First-principles data

Calculations on Y2AlSi2 (Immm) (ε_biax = -0.5% in the (001) plane) with r²SCAN (remark: without LO-TO splitting) yield a top optical phonon of 371 cm⁻¹.
Calculations on zirconium trisulfide (ZrS3) (P21/m) (uniaxial [100] strain of +1%) with LDA (remark: without LO-TO splitting) yield a top optical phonon of 511 cm⁻¹. When unstrained ZrS3 (P21/m) is measured, the highest zone-centre phonon is 529 cm⁻¹ (298 K, Ag mode, Raman).
With PET-OMAD-S (machine-learned potential), we obtain for Pd4Zn2GaSn (P4/mmm) (remark: without LO-TO splitting) a top optical phonon of 205 cm⁻¹.
With PBEsol, we obtain for LaZr3 (P4/mmm) (remark: without LO-TO splitting) a top optical phonon of 188 cm⁻¹.
Calculations on LaIn2O4I (P4/mmm) with PBEsol (remark: without LO-TO splitting) yield a top optical phonon of 503 cm⁻¹.
Calculations on Bi4As2Se3 (P-3m1) with r²SCAN+D3(BJ) (remark: without LO-TO splitting) yield a top optical phonon of 180 cm⁻¹.
Calculations on SrPdH4 (Immm) (+1.5% shear strain between [001] and [100]) with HSE06 (remark: without LO-TO splitting) yield a top optical phonon of 1968 cm⁻¹.
With PBEsol, we obtain for AuBS2 (I-42d) (remark: without LO-TO splitting) a top optical phonon of 623 cm⁻¹.
With PET-MAD-S 1.6 (machine-learned potential), we obtain for Cu2GeO3 (Imm2) (remark: without LO-TO splitting) a top optical phonon of 720 cm⁻¹.
With r²SCAN, we obtain for Cu3AsSe4 (I-42m) (+1.6% uniaxial strain along [001]) (remark: without LO-TO splitting) a top optical phonon of 225 cm⁻¹.
With PBEsol, we obtain for wulfenite (lead molybdate) (9 GPa) (remark: without LO-TO splitting) a top optical phonon of 879 cm⁻¹. As measured, PbMoO4 (tetragonal wulfenite, I41/a) at ambient pressure has a highest zone-centre phonon of 876 cm⁻¹ (powder, Raman spectroscopy).
Calculations on LiRuCl6 (R-3) with r²SCAN (remark: not the ground state; without LO-TO splitting) yield a top optical phonon of 349 cm⁻¹.